spinel FeCr2O4: calculated and measured properties

Shear modulus. Calculations give 72.3 GPa with r²SCAN0, 73.1 GPa with BLYP, 55.8 GPa with rVV10, 66.3 GPa with RPBE, 59.6 GPa with rev-vdW-DF2, 59.4 GPa with AM05, 71.6 GPa with r²SCAN+U, 69.2 GPa with PBE0, 60.1 GPa with DFT (PBE), 59.9 GPa with optB88-vdW, 58.8 GPa with DFT-LDA, 69.1 GPa with HSE06 hybrid DFT, 59.6 GPa with DFT (PBEsol) and 64.8 GPa with r2SCAN meta-GGA. Measurements give 104.9 GPa (chromite, spinel, single crystal, 298 K).

Density. Calculations give 5.09 g/cm³ with r2SCAN meta-GGA, 5.04 g/cm³ with DFT (PBE) and 5.257 g/cm³ with DFT (PBEsol). In the lab it is 5.1 g/cm³ (chromite, spinel, specific gravity of mineral), 5.09 g/cm³ (chromite, spinel, X-ray density), 4.97 g/cm³ (293 K) and 5.11 g/cm³ (spinel, X-ray density).

C44. Calculations give 72.8 GPa with DFT (PBE), 63.2 GPa with DFT-LDA, 66.2 GPa with AM05, 70.7 GPa with rev-vdW-DF2, 97.1 GPa with r²SCAN0, 84.6 GPa with vdW-DF2, 81 GPa with r2SCAN meta-GGA, 91.1 GPa with PBE0, 70.4 GPa with optB86b-vdW, 83.1 GPa with revPBE, 82.8 GPa with RPBE, 68.1 GPa with DFT (PBEsol), 90.9 GPa with HSE06 hybrid DFT and 68.5 GPa with vdW-DF-cx. Measurements give 117 GPa (chromite, spinel, single crystal, 298 K) and 116.7 GPa (chromite, single crystal, 298 K).

Volume. Calculations give 10.4 Å³/atom with MS2, 10.77 Å³/atom with LAK, 10.89 Å³/atom with BLYP, 10.38 Å³/atom with revTPSS, 10.06 Å³/atom with DFT (PBEsol), 10.17 Å³/atom with vdW-DF-cx, 9.64 Å³/atom with DFT-LDA, 10.91 Å³/atom with PBE+U, 10.19 Å³/atom with PBEsol, at 300 K with vibrations, on the crystal relaxed again in that, 10.4 Å³/atom with r2SCAN meta-GGA, 10.51 Å³/atom with PET-OMATPES (a learned potential that was trained on r²SCAN), at its own relaxed structure and not DFT's, 10.51 Å³/atom with DFT (PBE), 10.46 Å³/atom with PBE0 and 10.64 Å³/atom with rVV10. Experiment gives 10.50 Å³/atom (diffraction).

C12. Calculations give 177 GPa with r²SCAN0, 158 GPa with optB86b-vdW, 148 GPa with DFT (PBE), 166 GPa with HSE06 hybrid DFT, 163 GPa with DFT (PBEsol), 164 GPa with r2SCAN meta-GGA, 155 GPa with rev-vdW-DF2, 167 GPa with PBE0, 161 GPa with vdW-DF-cx, 156 GPa with AM05, 155 GPa with optB88-vdW, 157 GPa with vdW-DF3-opt2, 134 GPa with vdW-DF2 and 178 GPa with DFT-LDA. Measurements give 144 GPa (chromite, spinel, single crystal, 298 K) and 143.7 GPa (chromite, single crystal, 298 K).

Formation energy. Calculations give -2.176 eV/atom with PET-OMATPES (a learned potential that was trained on r²SCAN), at its own relaxed structure and not DFT's, -2.192 eV/atom with HSE06 hybrid DFT, -2.253 eV/atom with LAK, -1.838 eV/atom with DFT-LDA, -2.182 eV/atom with r²SCAN+rVV10, -2.203 eV/atom with PBE0, -1.703 eV/atom with DFT (PBEsol), -1.861 eV/atom with BLYP, -1.589 eV/atom with revPBE, -2.141 eV/atom with r2SCAN meta-GGA, -1.95 eV/atom with optB88-vdW, -1.695 eV/atom with DFT (PBE), -1.879 eV/atom with rVV10 and -1.83 eV/atom with rev-vdW-DF2. Experiment gives -1450 kJ/mol, or -2.14 eV/atom (formation enthalpy, 298 K, thermochemical tables), -1444.7 kJ/mol, or -2.139 eV/atom (formation enthalpy, chromite, 298 K) and -1460 kJ/mol, or -2.1617 eV/atom (formation enthalpy, chromite, 298.15 K).

C11. Calculations give 257 GPa with AM05, 230 GPa with rVV10, 270 GPa with r²SCAN0, 270 GPa with HSEsol, 261 GPa with DFT (PBEsol), 258 GPa with PBE0, 238 GPa with DFT (PBE), 257 GPa with r2SCAN meta-GGA, 250 GPa with MS2, 284 GPa with DFT-LDA, 259 GPa with r²SCAN+rVV10, 258 GPa with HSE06 hybrid DFT, 203 GPa with vdW-DF2 and 250 GPa with vdW-DF-cx. Measurements give 322.5 GPa (chromite, single crystal, 298 K).

Lattice constant a. Calculations give 8.328 Å with r²SCAN+rVV10, 8.453 Å with revPBE, 8.353 Å with r²SCANh, 8.325 Å with rev-vdW-DF2, 8.141 Å with DFT-LDA, 8.38 Å with DFT (PBE), 8.293 Å with HSEsol, 8.351 Å with MS2, 8.414 Å with rVV10, 8.45 Å with BEEF-vdW, 8.347 Å with revTPSS, 8.369 Å with HSE06 hybrid DFT, 8.348 Å with r²SCAN0 and 8.368 Å with PBE0. In the lab it is 8.376 Å (powder, lattice parameter determination at room temperature).

Net moment. Calculations give 0.286 μB/atom with r2SCAN meta-GGA, 0.143 μB/atom with DFT (PBEsol), 0.286 μB/atom with RPBE, 0.143 μB/atom with DFT-LDA, 0.286 μB/atom with vdW-DF2, 0.143 μB/atom with optB86b-vdW, 0.286 μB/atom with revPBE, 0.286 μB/atom with HSE06 hybrid DFT, 0.286 μB/atom with r²SCAN+rVV10, 0.286 μB/atom with DFT (PBE), 0.143 μB/atom with AM05, 0.286 μB/atom with BLYP, 0.143 μB/atom with optB88-vdW and 0.286 μB/atom with PBE+U. Experiment gives 0.1143 μB (saturation moment per atom, powder).

Bulk modulus. Calculations give 163 GPa with RPBE, 178 GPa with DFT (PBE), 195 GPa with r2SCAN meta-GGA, 187 GPa with r²SCAN+U, Reuss's bound at 300 K, 180 GPa with rVV10, 201 GPa with r²SCANh, 196 GPa with DFT (PBEsol), 197 GPa with PBE0, 213 GPa with DFT-LDA, 208 GPa with r²SCAN0, 210 GPa with HSEsol, 196 GPa with HSE06 hybrid DFT, 200 GPa with r²SCAN+rVV10 and 190 GPa with AM05. Experiment gives 203.3 GPa (chromite, spinel, single crystal, 298 K, adiabatic), 184.8 GPa (normal spinel, literature compression study) and 203.7 GPa (298 K, adiabatic).